Computed values

compound  space group  system  experimental value  theory  remark  result
monoclinic ordered YSi$_{0.75}$Ge$_{0.25}$  Cm  -  -  MACE-MPA-0 (machine-learned potential)  without LO-TO splitting  maximum zone-center phonon frequency (no LO-TO splitting) 280 cm⁻¹
rhombohedral ordered InP$_{0.25}$Sb$_{0.75}$  R3m  -  -  r²SCAN+SOC  doubtful: the gap is so narrow that the bands may be crossed or inverted  calculated minimum vertical band gap 0.022 eV
tetragonal LiClF  I4/mmm  -  -  B1WC  -  calculated E$_g$ 2.66 eV
tetragonal Zr$_2$Ru  I4/mmm  -  -  optB88-vdW  -  mean density of states in a window of roughly ±0.2 eV centred on E$_F$ 0.932 states/eV per atom; avg. Fermi velocity v$_F$ 3.460 10⁵ m/s
Ti2ZrZn  P4mm  -  -  PBEsol  -  wavenumber of the lowest-lying optical phonon at the Brillouin zone centre (negative if imaginary) 134.0 cm⁻¹; basal-plane ρ$_e$-ph at 300 K 45.81 uOhm cm; c-axis resistivity due to electron-phonon scattering at 300 K 80.91 uOhm cm; electron-phonon coupling constant λ 0.708; electronic mean free path at T = 300 K 2.439 nm
triclinic MgBeSn$_2$P$_2$As$_2$  P1  -  -  PBEsol  -  calculated E$_g$ 0.74 eV
orthorhombic Zr$_2$Hf$_2$CoIrSi$_4$  C222  -  -  PBEsol  -  bulk modulus K 161 GPa
tetragonal Sc$_3$S$_4$  I4/mmm  -  -  r²SCAN+D3(BJ)  -  V/N 19.4 Å³ per atom
tetragonal K$_2$Bi$_2$O$_2$SSe  P4mm  -  -  HSE06+D3(BJ)  -  m$_e$* 0.27 m₀
cubic RhAsSe  P2$_1$3  -  -  PBEsol+DMFT  -  largest paramagnetic-state d-shell local moment at long times 0.000 Bohr magnetons; largest equal-time local magnetic moment of any d shell 1.176 Bohr magnetons
triclinic ordered Ga$_2$Te$_{1.5}$Se$_{1.5}$  P1  -  -  HSE06  -  calculated E$_g$ 2.05 eV
rhombohedral MgPb$_3$SnSe$_5$  R3m  with the lattice vectors of MgPb$_3$SnS$_5$  -  r²SCAN+SOC  -  mean density of states in a window of roughly ±0.2 eV centred on E$_F$ 0.031 states/eV per atom
cubic Mg$_4$Au$_4$GaSn$_3$  P$\bar{4}$3m  with the lattice vectors of Mg$_4$Au$_4$Al$_3$Ga  -  TM  -  calculated E$_g$ 0.00 eV
orthorhombic Mg$_2$OS  Pmmn  -  -  r2SCAN  -  V/N 13.8 Å³ per atom
InBAl3N5  R3m  -  -  r2SCAN  -  m$_e$* 0.36 m₀
tetragonal VPt$_2$  I4/mmm  -  VPt2 (Immm): volume 14.39 Å³/atom (diffraction)  r²SCAN-L  -  V/N 15.0 Å³ per atom